Simulation summary

| compound | space group | case | functional | mean atomic volume [Å^3/atom] | measured |
|---|---|---|---|---|---|
| CoGe | Pm-3m | - | LDA | 11.5 | - |
| R-phase FeBiO$_{3}$ | - | uniaxial strain ∥ [1$\bar{1}$00]: -3% | CHGNet 0.3.0 (machine-learned potential) | 12.7 | unstrained FeBiO3 (R3c): volume = 12.48 Å³/atom (diffraction) |
| wolframite-type WZnO$_{4}$ | - | uniaxial strain ∥ [100]: -0.75% | LDA | 10.5 | unstrained WZnO4 (P2/c): volume = 11.07 Å³/atom (293 K, diffraction) |
| AuNaTe | P4/nmm | - | PBE | 25.9 | AuNaTe (P63/mmc): volume = 25.54 Å³/atom (diffraction) |
| hcp Ag | P63/mmc | started as hcp | PET-OMAD-S (machine-learned potential) | 16.6 | volume = 17.81 Å³/atom (diffraction) |
| CuCo$_{4}$ | Cm | - | MEAM (force field) | 11.3 | - |
| Cu$_{4}$MgS$_{4}$Se | R3m | - | PBEsol | 18.5 | - |
| CuScS$_{2}$ | P3m1 | under 1.5 GPa pressure | PET-MAD-S 1.6 (machine-learned potential) | 17.9 | CuScS2 (P3m1) at ambient pressure: volume = 18.40 Å³/atom (diffraction) |
| SiGe | Pmma | +2.4% uniaxial strain along [001] | Tersoff (force field) | 21.5 | - |
| MgZnO2 | Cm | -0.5% biaxial strain in the (010) plane | SevenNet-0 (machine-learned potential) | 12.3 | - |
| AgLiCl$_{2}$ | P4/mmm | - | PET-MAD-S 1.6 (machine-learned potential) | 20.0 | - |
| Au | Fm$\bar{3}$m | - | PBEsol | 17.0 | volume = 16.96 Å³/atom (diffraction) |
| rock-salt NbC | Fm-3m | - | rSCAN | 11.1 | volume = 11.16 Å³/atom (diffraction) |
| Al$_{2}$ScLa$_{3}$O$_{9}$ | Cmmm | - | PBEsol | 11.5 | - |
| MnFe$_{4}$C$_{2}$As | I4/mcm | - | PBE | 9.9 | - |
| hexagonal WC | P-6m2 | - | PBE | 10.5 | volume = 10.38 Å³/atom (300 K, diffraction) |
| fluorite-type PtAl2 | Fm-3m | - | MS2 | 17.1 | volume = 17.20 Å³/atom (diffraction) |
| CuAu$_{2}$ClBr$_{2}$ | P3m1 | - | PBE+D3(BJ) | 20.7 | - |
| MgF$_{2}$ | Imma | C2/m symmetry prior to optimization | PET-MAD-S 1.6 (machine-learned potential) | 18.0 | MgF2 (P42/mnm): volume = 10.88 Å³/atom (diffraction) |
| kagome FeGe | - | ferromagnetically ordered | PBEsol | 13.8 | FeGe (P213): volume = 12.89 Å³/atom (diffraction) |
| zinc-blende InSb | F-43m | - | PW91 | 36.1 | volume = 33.98 Å³/atom (diffraction) |
| Pb5S4Se | C2/m | +3% biaxial strain in the (001) plane | r2SCAN | 28.3 | - |
| Co$_{7}$Ti$_{4}$Ge$_{3}$Si$_{3}$ | R3m | -1% isotropic strain within the (0001) plane | PET-OMat-S (machine-learned potential) | 12.6 | - |
| anti-CdI2-type Ti2O | P-3m1 | at 6 GPa | PBEsol | 11.6 | - |
| Al$_{2}$Ta | Cmmm | - | PBE | 16.2 | - |
| GaInSb$_{2}$ | P3m1 | - | WC | 32.1 | - |
| PdRuSi2 | P21/m | +2% biaxial strain in the (001) plane | MACE-MPA-0 (machine-learned potential) | 14.6 | - |
| Ga$_{2}$TeSe | Cm | - | LDA | 26.5 | - |
| AgZrSi$_{2}$ | P4/nmm | - | PET-OMAD-S (machine-learned potential) | 16.5 | - |
| SnCu$_{2}$Ag | Pmn2$_{1}$ | - | PBEsol | 15.4 | - |
| Sn$_{3}$HfO$_{8}$ | P$\bar{4}$m2 | - | SevenNet-0 (machine-learned potential) | 11.8 | - |
| BiCdBaF | P4/nmm | uniaxial strain ∥ [001]: -2% | r2SCAN | 26.7 | - |